Calculated properties

At the PBE0@PBE level, AgLiS (space group Cmcm) shows a calculated smallest direct gap of 3.536 eV.
According to HSE06@PBE, the (11-20) surface of h-MgO (space group P63/mmc) (8.7 Å film) has a calculated smallest direct gap of 4.613 eV. When bulk MgO (rock-salt, Fm-3m) is measured, the band gap is 7.8 eV (approximate).
At the HSE06@PBE level, the (0001) surface of α-quartz GeO2 (space group P3221) (9.5 Å film) shows a calculated smallest direct gap of 5.541 eV. Experiment gives bulk GeO2 (hexagonal, quartz type, P3121) a band gap of 6.6 eV.
According to HSE06, ordered PbTe0.5S0.5(11-20) surface (space group R-3m) (film 8.7 angstroms in thickness) has a calculated smallest direct gap of 1.843 eV.
At the HSE06@PBE level, ordered Ga0.5Al0.5N(11-20) surface (space group P3m1) (film 6.3 angstroms in thickness) shows a calculated smallest direct gap of 3.410 eV.
At the AM05 level, silicon diselenide(110) surface (space group I-42d) (film 12.1 angstroms in thickness) shows a calculated smallest direct gap of 1.977 eV.
At the PBE+D3(BJ) level, a 2D slab of cadmium chloride (space group P-4m2) (4-layer stack) shows a calculated smallest direct gap of 3.093 eV. In experiments on bulk CdCl2 (R-3m), the band gap is 6.4 eV (single crystal, near-normal-incidence reflectance).
According to PW91, potassium tetrafluoroaluminate(100) surface (space group I-4m2) (film 14.6 angstroms in thickness) has a calculated smallest direct gap of 6.163 eV.
According to r2SCAN+D3(BJ), a sheet of SnSSe (space group P3m1) (4 layers) has a calculated smallest direct gap of 1.306 eV.
According to HSEsol, Hg2Te3Zn(010) surface (space group Imm2) (film 6.9 angstroms in thickness) has a calculated smallest direct gap of 1.669 eV.
According to HSE06@PBE, a 2D slab of ordered In0.5Ga0.5Se (space group P63mc) (1L) has a calculated smallest direct gap of 2.429 eV.
According to r2SCAN, tantalum pentoxide(010) surface (space group Cmmm) (film 6.5 angstroms in thickness) has a calculated smallest direct gap of 3.441 eV. As measured, bulk Ta2O5 (Amm2) has a band gap of 4.0 eV (powder, diffuse reflectance).